Computed values

Crystal & Symmetry & System & lab value & Functional & Remark & Workfunction [eV] \\
\hline
NbWSe4 & C2/m & sheet, number of layers: 1 & - & PBE & - & 5.38 \\
RhB(10-10) surface & P63/mmc & 5.8 Å thick & - & PBE & - & 4.42 \\
Ti2SO(010) surface & Imm2 & 6.1 Å thick & - & PBE & - & 3.50 \\
NiCoS2(10-10) surface & P-3m1 & 5.8 Å thick & - & LDA & - & 5.58 \\
Si2CGe(11-20) surface & R3m & 5.3 Å thick & - & PBE & - & 4.97 \\
TiMoCu2 & Pmn21 & (010) surface, 9.6 Å film & - & LDA & - & 4.42 \\
NiSi & - & (100) film, ~10 Å thick & - & PBEsol & - & 4.87 \\
TiPdGe(10-10) surface & P-62m & 13.2 Å thick & - & r2SCAN & - & 4.39 \\
Ru2Si(001) surface & Pnma & 3.7 Å thick & - & optB86b-vdW & - & 4.67 \\
Sc3In2N5(100) surface & C2/m & 4.7 Å thick & - & PBEsol & - & 3.95 \\
SrCu2Sb2(100) surface & P4/nmm & 4.6 Å thick & - & r2SCAN & - & 4.00 \\
Fe2PtNi3 & P4/mmm & (110) surface, 5.4 Å film & - & PBEsol & - & 4.97 \\
ZrN & - & (10-10) film, thickness of about 11 Å, with substitution of the outermost N by C & - & PBEsol & - & 4.60 \\
FeCoB(110) surface & Fmmm & 7.1 Å thick & - & PBEsol & - & 4.56 \\
TiVC2(11-20) surface & R-3m & 4.5 Å thick & - & PBE & - & 4.19 \\
Al6P4SbAs & Cm & (010) surface, 6.0 Å film & - & PBE & - & 4.94 \\
graphite (C) & P63/mmc & sheet, 2L & C (monolayer graphene, P63/mmc): work function = 4.62 eV (monolayer, photoemission low kinetic energy cutoff) & LDA & doubtful & 4.52 \\
ZrTiN2(110) surface & P4/mmm & 6.7 Å thick & - & PBE & - & 2.46 \\
WMoGe2Si2(110) surface & P4mm & 9.3 Å thick & - & PBEsol & - & 4.43 \\
CoAl(10-10) surface & R-3m & 4.6 Å thick & - & PBE & - & 4.04 \\
LiFeSSe(11-20) surface & P3m1 & 8.8 Å thick & - & r2SCAN & doubtful & 4.50 \\
TiPdSi2(010) surface & P21/m & 5.3 Å thick & - & PBE & - & 4.29 \\
KHg2 & Imma & (110) surface, 6.5 Å film & - & r2SCAN & doubtful & 2.69 \\
Fe4Ni & - & (001) film, about 7 Å thick, with W for the outermost Fe & - & r2SCAN & doubtful & 4.80 \\